Crystal  Space group  Case  Method  Computed min. direct gap [eV]  measured
tetragonal CuIn<sub>2</sub>PS<sub>2</sub>  No. 119  (100)-oriented surface, 8.0 Å thick  GGA-PBE  0.389  -
monoclinic Mo<sub>2</sub>SSe<sub>3</sub>  No. 11  -  GLLB-SC  1.466  -
monoclinic YNbO<sub>4</sub>  No. 13  (010)-oriented surface, 10.8 Å thick  GGA-PBE  3.264  bulk YNbO4 (C2/c): band gap 4.1 eV
KVSe2  C2/c  -  optB88-vdW  0.391  -
ZrO2  -  (100) film, about 8 Å thick, with S for the outermost O  GGA-PBEsol  1.808  -
monoclinic NaLiNb<sub>2</sub>Br<sub>12</sub>  No. 7  -  DFT-LDA  1.335  -
monoclinic Y<sub>2</sub>HfGeO<sub>7</sub>  No. 8  (010)-oriented surface, 13.9 Å thick  HSE06@PBE  5.375  -
monoclinic Bi<sub>2</sub>Sb<sub>2</sub>SeTe<sub>5</sub>  No. 12  ultrathin sheet, 2-layer stack  HSE06@PBE  0.648  -
1T-HfSe<sub>2</sub>  -  -  LDA (VWN)  1.252  smallest direct gap 2.02 eV (1T, reflectivity)
tetragonal Rb<sub>5</sub>H<sub>4</sub>Cl  No. 139  (001)-oriented surface, 12.4 Å thick  r2SCAN meta-GGA  3.223  -
orthorhombic InGaAlP<sub>3</sub>  No. 44  (010)-oriented surface, 6.0 Å thick  GGA-PBE  0.840  -
HfSSe  P21/m  sheet, 2 layers  PBE+D3(BJ)  0.716  -